DFT results

## Al2CO (P-6m2)
HSEsol results
theoretical band-gap energy: 2.9 eV

## vacancy-ordered double perovskite Cs₂SnCl₆
DFT (PBEsol) results
low-frequency dielectric constant: 6

## monoclinic yttrium niobium oxide (YNbO₄) (P2/c), neutral Y monovacancy (V_Y), supercell of 24 atoms
HSE03 results
theoretical largest gap near EF: 1.955 eV
theoretical highest occupied to lowest unoccupied eigenvalue gap: 0.989 eV
M_tot per cell: 3 μB
largest on-site spin moment: 0.481 μB
experiment: undoped YNbO4 (C2/c): band gap = 4.1 eV

## Cu-Au-Sn compound CuAuSn, (001)-oriented slab, film thickness ca. 13 Å, Miller indices {001} referred to the underlying tetragonal lattice
PW91 results
density of states within about 0.2 eV of the Fermi energy: 0.404 states/eV per atom

## beta-GaSe, nanosheet, thickness of 3 layers
PBEsol+D3(BJ) results
ionization potential (IP): 5.3 eV
experiment: GaSe (P-6m2): ionisation energy = 5.4 eV (ultraviolet photoemission in ultrahigh vacuum)

## hexagonal Mn-Ni-Al compound MnNiAl (P6₃/mmc), (11-20) slab, 6.2 Å thick
DFT-LDA results
remark: doubtful: it includes the strain energy of another functional's geometry
surface energy γ: 2.5 J m-2

## monoclinic In₂GaSb₂As (Cm), (010) slab, 4.5 Å thick
r²SCAN+D4 results
ionization potential (IP): 5.1 eV

## trigonal TaSiC₂ (P3m1), neutral Si monovacancy (V_Si) (site 2 of 4), 48-atom supercell, referenced to the pure elements
PET-OMAD-S (machine-learned potential) results
formation enthalpy: 6.4 eV

## tetragonal calcium beryllium germanide (CaBe₂Ge₂) (P4/nmm), (100) slab, 7.9 Å thick
WC results
remark: doubtful: it includes the strain energy of another functional's geometry
surface energy γ: 1.0 J m-2

## titanium nitride (TiN), Ti-site Sn (Sn_Ti), 1 out of 16
MACE-MPA-0 (machine-learned potential) results
ΔE_sub: 6.3 eV

## GaAl2As3 (Imm2), neutral As vacancy (next to 3 Al and 1 Ga), 30-atom cell, from the pure elements
DFT (PBEsol) results
formation enthalpy: 3.7 eV

## rhombohedral lead tin telluride (PbSnTe₂) (R-3m), neutral Sn antisite on the Te site (Sn_Te), 28-atom supercell, referenced to the pure elements
DFT-LDA results
remark: doubtful
formation enthalpy: 1.1 eV

## tetragonal ZrSiTe (P4/nmm), Te-site P (P_Te), 1 out of 16
PBE+D3(BJ) results
unit-cell parameter a: 3.722 Å
c: 8.747 Å
average distance from the dopant site to its 4 nearest neighbors: 2.646 Å
relative change in mean atomic volume: -2.307 %

## orthorhombic Pd-Ni compound Pd₂Ni₃ (Immm), (001) slab, 20.3 Å thick
DFT (PBE) results
average nearest-neighbor distance ⟨dNN⟩: 2.500 Å
slab thickness between the outermost nuclei: 18.67 Å
minimum distance between any two atoms: 2.414 Å

## rhombohedral Pd-Ni compound PdNi (R-3m), (11-20) slab, 4.0 Å thick
DFT (PBE) results
WF: 4.6 eV

## tetragonal palladium nickel germanide (PdNiGe) (P4/nmm), neutral Ni monovacancy (V_Ni), 24-atom supercell, referenced to the pure elements
DFT-LDA results
remark: doubtful: it includes the strain energy of another functional's geometry
formation enthalpy: 1.3 eV

## tetragonal ordered RbAl₀.₅Ga₀.₅O₂ (I-4m2)
r²SCAN+D4 results
remark: doubtful: it includes the strain energy of another functional's geometry
E_mix (ref. RbAlO₂ and RbGaO₂, both Fd-3m): -1.938 meV per atom

## epsilon-In₂S₃, (0001) slab, 11.7 Å thick
DFT (PBEsol) results
surface energy γ: 0.2 J m-2

## WMoSe2Te2 (P-6m2), P substituting for Se, 1 in 8
rev-vdW-DF2 results
theoretical largest gap near EF: 0.232 eV
theoretical highest occupied to lowest unoccupied eigenvalue gap: 0.000 eV

## 2H-WTe2 (P63/mmc), neutral W-on-Te antisite, under +2.4% of biaxial strain in the (0001) plane, 24-atom cell, W-rich
MACE-MPA-0 (machine-learned potential) results
remark: doubtful: it includes the strain energy of another functional's geometry
formation enthalpy: 3.7 eV

## Sn2HfGeSi2N8 (Pm), neutral N vacancy (site 1 of 8), 28-atom cell, from the pure elements
DFT (PBE) results
remark: doubtful: it includes the strain energy of another functional's geometry
formation enthalpy: 0.8 eV

## orthorhombic vanadium niobium oxide (VNbO₄) (F222)
r2SCAN meta-GGA results
magnetization M: 0.3 μ_B/atom

## 2H-VS2 (P63/mmc), sheet, 1 layer
DFT-LDA results
density of states within about 0.2 eV of the Fermi energy: 0.918 states/eV per atom
largest on-site spin moment: 0.001 μB

## rock-salt ScN, (001) slab, 9.0 Å thick
HSE06 hybrid DFT results
theoretical band-gap energy: 1.1 eV
experiment: bulk ScN (Fm-3m): band gap = 0.9 eV

## rock-salt ZrC (Fm-3m), C-site N (N_C), 1 out of 16
DFT (PBE) results
ΔE_sub: -2.1 eV

## NbWS4 (Pmma), sheet, 1 layer
rev-vdW-DF2 results
WF: 6.1 eV

## triclinic ordered Hf₀.₇₅Zr₀.₂₅S₁.₇₅Se₀.₂₅ (P1), Hf-site Y (Y_Hf) (site 2 of 3), 1 out of 6
DFT-LDA results
theoretical largest gap near EF: 0.353 eV
theoretical highest occupied to lowest unoccupied eigenvalue gap: 0.000 eV

## W4MoS5Se5 (Cm)
PBE+D3(BJ) results
unit-cell parameter a: 12.59 Å
unit-cell parameter b: 3.221 Å
c: 14.45 Å

## stishovite (SiO₂), (100) slab, 10.6 Å thick
r²SCAN+D3(BJ) results
remark: doubtful: it includes the strain energy of another functional's geometry
surface energy γ: 1.7 J m-2
experiment: SiO2 (amorphous): mean surface energy = 0.27 J/m² (surface enthalpy)

## rhombohedral ZnSiN₂ (R3m), neutral Si monovacancy (V_Si), supercell of 28 atoms
DFT (PBEsol) results
remark: doubtful: the moment doesn't fit the electron count, so bands are partly filled on this k-mesh
M_tot per cell: 1.229 μB
largest on-site spin moment: 0.684 μB

## TiRuO4 (Cmmm)
DFT (PBEsol) results
density of states within about 0.2 eV of the Fermi energy: 0.573 states/eV per atom
spin polarization around the Fermi energy: -35.81 %
largest on-site spin moment: 0.855 μB

## orthorhombic ordered SbSBr₀.₅I₀.₅ (Pmn2₁), nanosheet, thickness of 2 layers
r²SCAN+rVV10 results
ionization potential (IP): 5.9 eV